Simulation summary

A Zn atom occupying a Cd lattice site (site 2 of 2) in Cd5HgSe6 (cadmium mercury selenide) (space group P31m) (substituted fraction x = 1/15) was studied in r²SCAN, where its theoretical widest gap near the Fermi level equals 0.849 eV and its theoretical gap between filled and empty levels equals 0.849 eV.
A neutral Cl-site vacancy in K3InCl6 (potassium indium chloride) (space group R-3) (30-atom host supercell) was studied in r²SCAN, where its theoretical widest gap near the Fermi level equals 2.467 eV and its theoretical gap between filled and empty levels equals 0.792 eV.
A Ca atom occupying a Cu lattice site (site 2 of 2) in Cu2ZnGeTe4 (space group I-4) (substituted fraction x = 1/8) was studied in HSE (remark: doubtful), where its theoretical widest gap near the Fermi level equals 0.296 eV.
A neutral Pd-site vacancy in Cs2PdH2 (cesium palladium hydride) (space group Pnnm) (30-atom host supercell) was studied in HSE, where its theoretical widest gap near the Fermi level equals 2.691 eV and its theoretical gap between filled and empty levels equals 2.691 eV.
Ga4Al4TeSe7 (space group P3m1) was studied in SOGGA, where its theoretical widest gap near the Fermi level equals 0.651 eV and its theoretical gap between filled and empty levels equals 0.651 eV.
A neutral In-site vacancy (site 4 of 5) in ordered In0.875Al0.125As (space group Pmm2) (32-atom host supercell) was studied in r²SCAN, where its theoretical widest gap near the Fermi level equals 0.373 eV and its theoretical gap between filled and empty levels equals 0.000 eV.
cadmium metagermanate perovskite was studied in HSE, where its theoretical widest gap near the Fermi level equals 2.992 eV and its theoretical gap between filled and empty levels equals 2.992 eV.
LaRhC2 (lanthanum rhodium carbide) (space group P41) was studied in HSE, where its theoretical widest gap near the Fermi level equals 0.227 eV and its theoretical gap between filled and empty levels equals 0.227 eV.
Within HSE, CaCrP2O7 (space group P-1) (remark: not the ground state) is found to have a theoretical widest gap near the Fermi level of 4.183 eV, a theoretical gap between filled and empty levels of 4.183 eV and a largest spin moment on one atom of 3.318 μB.
A Cl atom occupying an O lattice site (site 5 of 5) in MgSn2O5 (magnesium tin oxide) (space group Cmc21) (doped with 5% chlorine) was studied in GGA-PBEsol, where its theoretical widest gap near the Fermi level equals 1.794 eV and its theoretical gap between filled and empty levels equals 0.000 eV.
A neutral O-site vacancy (4-fold site) in RbFeS2O8 (space group P-3) (36-atom host supercell) was studied in HSEsol (remark: not the ground state), where its theoretical widest gap near the Fermi level equals 2.771 eV, its theoretical gap between filled and empty levels equals 2.771 eV, its net spin moment of the cell equals 15 μB and its largest spin moment on one atom equals 4.211 μB.
A Sn atom occupying a Pb lattice site in In2PbCl2Br2 (space group P-1) (substituted fraction x = 1/5) was studied in HSE, where its theoretical widest gap near the Fermi level equals 2.414 eV and its theoretical gap between filled and empty levels equals 2.414 eV.
Within r²SCAN, a Zr atom occupying an Y lattice site (site 1 of 4) in Y4Al4O11 (yttrium aluminum oxide) (space group Pm) (substituted fraction x = 1/8) is found to have a theoretical widest gap near the Fermi level of 2.513 eV and a theoretical gap between filled and empty levels of 0.996 eV.
Within HSE06+D3(BJ), a neutral Li interstitial in InHS (space group P-1) (24-atom cell) is found to have a theoretical widest gap near the Fermi level of 1.863 eV and a theoretical gap between filled and empty levels of 0.000 eV.
Within HISS, BaScCuSe3 (barium scandium copper selenide) (space group P21/m) is found to have a theoretical widest gap near the Fermi level of 1.632 eV and a theoretical gap between filled and empty levels of 1.632 eV.
Within HSEsol, the neutral Se self-interstitial in Mg2Pb5S4Se3 (space group R3m) (42-atom host supercell) is found to have a theoretical widest gap near the Fermi level of 0.796 eV and a theoretical gap between filled and empty levels of 0.796 eV.
Within TASK, neutral In on the Ga site (5-fold site) in Sc3In3Ga2N8 (scandium indium gallium nitride) (space group Cm) (48-atom host supercell) is found to have a theoretical widest gap near the Fermi level of 2.194 eV and a theoretical gap between filled and empty levels of 2.194 eV.
MgCd2ZnTe4 (magnesium cadmium zinc telluride) (space group Pmm2) was studied in HSE, where its theoretical widest gap near the Fermi level equals 2.074 eV and its theoretical gap between filled and empty levels equals 2.074 eV.
Within r²SCAN, a neutral O-site vacancy in ZnInNO (space group Pca21) (32-atom host supercell) is found to have a theoretical widest gap near the Fermi level of 1.289 eV and a theoretical gap between filled and empty levels of 1.289 eV.
ramsdellite titanium dioxide was studied in HSE, where its theoretical widest gap near the Fermi level equals 4.134 eV and its theoretical gap between filled and empty levels equals 4.134 eV. As measured, TiO2 (phase not stated) has a band gap of 3.0 eV (298 K).
CuSiO3 (space group Pmma) was studied in SCAN0 (remark: not the ground state; doubtful), where its theoretical widest gap near the Fermi level equals 5.671 eV. Measurements on CuSiO3 (dehydrated dioptase, R-3) find a band gap of 3.52 eV (powder, 300 K, UV-VIS reflectance).
Within GW (G0W0 from HSE06), potassium iodate (space group R3c) is found to have a theoretical widest gap near the Fermi level of 5.358 eV and a theoretical gap between filled and empty levels of 5.358 eV. In experiments on KIO3 (P1), the optical gap is 4.02 eV (single crystal, 298 K, optical absorption edge).
Within RS-DDH, Zr substituting for Ba in Ba2LaTaO6 (space group R-3) (1 in 8) is found to have a theoretical widest gap near the Fermi level of 3.689 eV and a theoretical gap between filled and empty levels of 2.088 eV.
Within HSE, a Mo atom occupying a Pt lattice site in tetragonal platinum(II) sulfide (doped with 12.5% molybdenum) is found to have a theoretical widest gap near the Fermi level of 0.585 eV, a theoretical gap between filled and empty levels of 0.585 eV, a net spin moment of the cell of 4 μB and a largest spin moment on one atom of 2.697 μB. When PtS (tetragonal, B17, P42/mmc) is measured, the band gap is 0.64 eV (polycrystal, thermal gap, p-type).